Computed values

CrTeI (space group Imma); r2SCAN+rVV10; magnetic moment per atom 1.00 Bohr magnetons per atom
monoclinic CoZrBr6 (space group P2_1, No. 4); r2SCAN+U (remark: the magnetic order is undecided); magnetic moment per atom 0.00 Bohr magnetons per atom
tetragonal Li4SiS4 (space group P4_2/nmc, No. 137); r²SCAN; magnetic moment per atom 0.00 Bohr magnetons per atom
monoclinic Fe2AsS3 (space group Pm, No. 6); r²SCAN; magnetic moment per atom 0.00 Bohr magnetons per atom
tetragonal RePN4 (space group I-4, No. 82); r2SCAN+rVV10; magnetic moment per atom 0.00 Bohr magnetons per atom
Co3Al3Cr2O12 (space group P21); r2SCAN+U (remark: the magnetic order is undecided); magnetic moment per atom 0.00 Bohr magnetons per atom
hexagonal Ho3Hf2B10 (space group P6/mmm, No. 191); PBE (remark: 4f moments left out); magnetic moment per atom 0.00 Bohr magnetons per atom
cubic CoAsS (space group P2_13, No. 198); PBE; magnetic moment per atom 0.00 Bohr magnetons per atom
cubic Rb2NaTlF6 (space group Fm-3m, No. 225); r²SCAN; magnetic moment per atom 0.00 Bohr magnetons per atom
hexagonal LiZnSi (space group P-6m2, No. 187); r²SCAN; magnetic moment per atom 0.00 Bohr magnetons per atom
monoclinic Zr2Te3Cl4 (space group Cm, No. 8); r2SCAN+rVV10; magnetic moment per atom 0.00 Bohr magnetons per atom
tetragonal MgRuIrSb (space group P4/nmm, No. 129); r²SCAN; magnetic moment per atom 0.00 Bohr magnetons per atom
orthorhombic NbRhAs (space group Pnma, No. 62); r²SCAN; magnetic moment per atom 0.00 Bohr magnetons per atom
hexagonal NbVF6 (space group P6_3/mmc, No. 194); r2SCAN+U; magnetic moment per atom 0.00 Bohr magnetons per atom
β-NaFeO2; PBE0; magnetic moment per atom 0.00 Bohr magnetons per atom; vs observed: NaFeO2 (R-3m): saturation moment per atom 1.25 μB (in a saturating field, pulsed-field magnetization to 25 T)
tetragonal Ti3Ta2N6 (space group I-4m2, No. 119); PBEsol; magnetic moment per atom 0.00 Bohr magnetons per atom